{"formula": "Ti₃Pd₄Si₄", "sg": "Immm", "xc": "HSE06", "atomic volume [Å3/atom]": 14.8}
{"formula": "Sr₃Al₂In₄", "sg": "C2/m", "xc": "PET-OMAD-S (machine-learned potential)", "atomic volume [Å3/atom]": 28.1}
{"formula": "Lu", "sg": "P63/mmc", "case": "+1.5% uniaxial strain along [11-20]", "xc": "SevenNet-l3i5 (machine-learned potential)", "atomic volume [Å3/atom]": 29.7, "experiment": "unstrained Lu (P63/mmc): volume = 29.50 Å³/atom (diffraction)"}
{"formula": "CaMnO₂", "sg": "P4/mmm", "case": "spin-parallel state", "xc": "PBEsol", "atomic volume [Å3/atom]": 11.6}
{"formula": "CaPb₂Hf₃O₉", "sg": "Cmmm", "case": "P = 4.5 GPa", "xc": "HSE06", "atomic volume [Å3/atom]": 13.4}
{"formula": "CuInSeS", "sg": "P1", "case": "ordered P1 structure with 58% unlike-atom pairs", "xc": "PET-OMat-S (machine-learned potential)", "atomic volume [Å3/atom]": 23.5}
{"formula": "C₁₄H₁₄F₂N₂OZn", "sg": "P1̄", "xc": "r2SCAN+D3(BJ)-ATM", "atomic volume [Å3/atom]": 9.3}
{"formula": "FePt₃Pd₁₂", "sg": "P4/mmm", "case": "P = 10 GPa", "xc": "EAM (force field)", "atomic volume [Å3/atom]": 13.9}
{"formula": "Au₂InSn", "sg": "R3m", "xc": "PET-OMat-S (machine-learned potential)", "remark": "doubtful: it relaxed to a cell whose proportions differ from the given one's by over 8%", "atomic volume [Å3/atom]": 23.9}
{"formula": "TiSn4C5", "sg": "P3m1", "xc": "PET-OMat-S (machine-learned potential)", "atomic volume [Å3/atom]": 15.8}
{"formula": "L12 PtNi3", "sg": "Pm-3m", "case": "+1.5% uniaxial strain along [110]", "xc": "PET-OMat-S (machine-learned potential)", "atomic volume [Å3/atom]": 12.2}
{"formula": "Lu2C2N4O", "sg": "C2/c", "case": "-1.5% biaxial strain in the (001) plane", "xc": "PBEsol", "atomic volume [Å3/atom]": 10.8}
{"formula": "NaLiV2S4", "sg": "P-3m1", "xc": "PBEsol", "atomic volume [Å3/atom]": 15.0}
{"formula": "Sn₂Zn₃Te₂O₃", "sg": "P1", "xc": "PBEsol", "atomic volume [Å3/atom]": 20.0}
{"formula": "CsMg₂Cd₂As₃", "sg": "P4mm", "xc": "r2SCAN", "atomic volume [Å3/atom]": 27.5}
{"formula": "ScNi2", "sg": "Fd-3m", "case": "+1% uniaxial strain along [001]", "xc": "r2SCAN", "atomic volume [Å3/atom]": 13.4, "experiment": "unstrained ScNi2 (Fd-3m): volume = 13.72 Å³/atom (diffraction)"}